Calculated properties

- TaMoS2Se2 [Pmc21], neutral Se-on-S antisite (next to 1 Mo and 2 Ta), 24-atom host supercell: r²SCAN+SOC density of states within about 0.4 eV of the Fermi energy 0.424 states/eV per atom
- MgLa12In3 [P4/mmm], Hf-for-La substitution (site 2 of 5), dopant: Hf, 8.33%: DFT (r2SCAN) density of states within about 0.4 eV of the Fermi energy 1.223 states/eV per atom
- Sc3ZnO [P63/m], neutral C interstitial, 30-atom cell: OFR2 density of states within about 0.4 eV of the Fermi energy 0.724 states/eV per atom
- Mg3In [P63/mmc], neutral Mg monovacancy, 24-atom host supercell: OFR2 density of states within about 0.4 eV of the Fermi energy 0.400 states/eV per atom
- Ti2TaMo6 [C2/m], neutral Ti monovacancy, 27-atom host supercell: r²SCAN+rVV10 density of states within about 0.4 eV of the Fermi energy 0.786 states/eV per atom
- Hf5TiC3N3 [P3m1], B-for-N substitution (site 2 of 3), site fraction 1/9: DFT (r2SCAN) density of states within about 0.4 eV of the Fermi energy 0.223 states/eV per atom
- Nb3WV2C6 [Pm], neutral Nb monovacancy (site 3 of 3), 24-atom host supercell: DFT (PBEsol) density of states within about 0.4 eV of the Fermi energy 0.387 states/eV per atom
- Cu11Al [P-62m]: DFT (PBEsol) density of states within about 0.4 eV of the Fermi energy 0.311 states/eV per atom
- Y5Si3 [P63/mcm]: r²SCAN+SOC density of states within about 0.4 eV of the Fermi energy 0.564 states/eV per atom
- CaGa4 [P-1], neutral Ga monovacancy (site 2 of 2), 25-atom host supercell: hybrid DFT (HSE06) density of states within about 0.4 eV of the Fermi energy 0.267 states/eV per atom
- ZrTiSiGe [Pm], neutral Si vacancy (next to 2 Ge, 3 Ti and 4 Zr), 32-atom cell: DFT (PBEsol) density of states within about 0.4 eV of the Fermi energy 0.532 states/eV per atom
- TaMo3Si2Ge6 [Pm], neutral Mo monovacancy (next to 7 Ge and 2 Si), 24-atom host supercell: DFT (r2SCAN) density of states within about 0.4 eV of the Fermi energy 0.301 states/eV per atom
- Ag4Zn [C2/m], Mg substituting for Zn, 1 in 7: vdW-DF2 density of states within about 0.4 eV of the Fermi energy 0.267 states/eV per atom
- Pd3RhNi [Cm]: optPBE-vdW density of states within about 0.4 eV of the Fermi energy 1.602 states/eV per atom, spin polarization near EF -20.89 %, maximum spin magnetic moment on a single atom 0.855 μ_B
- G-phase MnAl12: PBEsol+SOC density of states within about 0.4 eV of the Fermi energy 0.312 states/eV per atom
- C15 TaV2 [Fd-3m], Cd substituting for Ta, 1 in 8: DFT (PBEsol) density of states within about 0.4 eV of the Fermi energy 1.019 states/eV per atom
- Ta2Nb4As3P3 [Cm], Ge-for-P substitution (next to 5 Nb and 1 Ta), site fraction 1/9: r²SCAN+rVV10+SOC density of states within about 0.4 eV of the Fermi energy 0.267 states/eV per atom
- Al4HfZr2C6 [R3m], neutral Hf monovacancy, 52-atom host supercell: DFT (r2SCAN) density of states within about 0.4 eV of the Fermi energy 0.262 states/eV per atom
- platinum digermanide (PtGe2) [P-1]: r²SCAN+SOC density of states within about 0.4 eV of the Fermi energy 0.402 states/eV per atom
- Y4Ag [I4/m], Au substituting for Ag, 1 in 5: r²SCAN+SOC density of states within about 0.4 eV of the Fermi energy 1.247 states/eV per atom
- Zr2Co2Li [Immm]: DFT (PBEsol) density of states within about 0.4 eV of the Fermi energy 0.821 states/eV per atom
- UGeTe [I4/mmm]: BEEF-vdW density of states within about 0.4 eV of the Fermi energy 1.721 states/eV per atom, spin polarization near EF 78.33 %, maximum spin magnetic moment on a single atom 1.990 μ_B [expt.: ordered moment 1.5 μB (for U, 4 K, neutron powder diffraction)]
- MnGa2SbO8 [Cmmm], neutral Ga monovacancy, 24-atom host supercell: BEEF-vdW density of states within about 0.4 eV of the Fermi energy 0.469 states/eV per atom, spin polarization near EF 57.34 %, net spin magnetization integrated over the cell 1.121 μ_B, maximum spin magnetic moment on a single atom 1.656 μ_B
- 211 MAX phase Ta2AlC: MS1 density of states within about 0.4 eV of the Fermi energy 0.303 states/eV per atom
- YAu2Al3 [P6/mmm]: vdW-DF2 density of states within about 0.4 eV of the Fermi energy 0.285 states/eV per atom
- HfVGa [Imma]: hybrid DFT (HSE06) density of states within about 0.4 eV of the Fermi energy 0.683 states/eV per atom
- LaSc2Zn [P4/mmm], Zr substituting for Sc, 1 in 16: DFT (r2SCAN) density of states within about 0.4 eV of the Fermi energy 1.113 states/eV per atom
- HfNi6Si4 [P-6m2], neutral Ni monovacancy (12-fold site), 33-atom host supercell: HSE12s (remark: doubtful: the average over energy may be far from the value at the Fermi level itself, and can even change the other way) density of states within about 0.4 eV of the Fermi energy 0.350 states/eV per atom
- YCr4Cu3O12 [Im-3], neutral Cr monovacancy, 40-atom host supercell: DFT (r2SCAN) (remark: doubtful) density of states within about 0.4 eV of the Fermi energy 0.304 states/eV per atom, spin polarization near EF 38.88 %, net spin magnetization integrated over the cell 6.12 μ_B, maximum spin magnetic moment on a single atom 2.138 μ_B
- fluorite-type PtSn2, vanadium-for-Pt substitution, site fraction 1/8: DFT (PBEsol) density of states within about 0.4 eV of the Fermi energy 0.392 states/eV per atom, spin polarization near EF 9.43 %, net spin magnetization integrated over the cell 2.16 μ_B, maximum spin magnetic moment on a single atom 1.644 μ_B
- ordered In2.5Ga0.5N2As [Cm]: hybrid DFT (HSE06) density of states within about 0.4 eV of the Fermi energy 0.051 states/eV per atom
- Ti8In19Hg [Cmmm]: DFT (r2SCAN) (remark: doubtful: the average over energy may be far from the value at the Fermi level itself, and can even change the other way) density of states within about 0.4 eV of the Fermi energy 0.657 states/eV per atom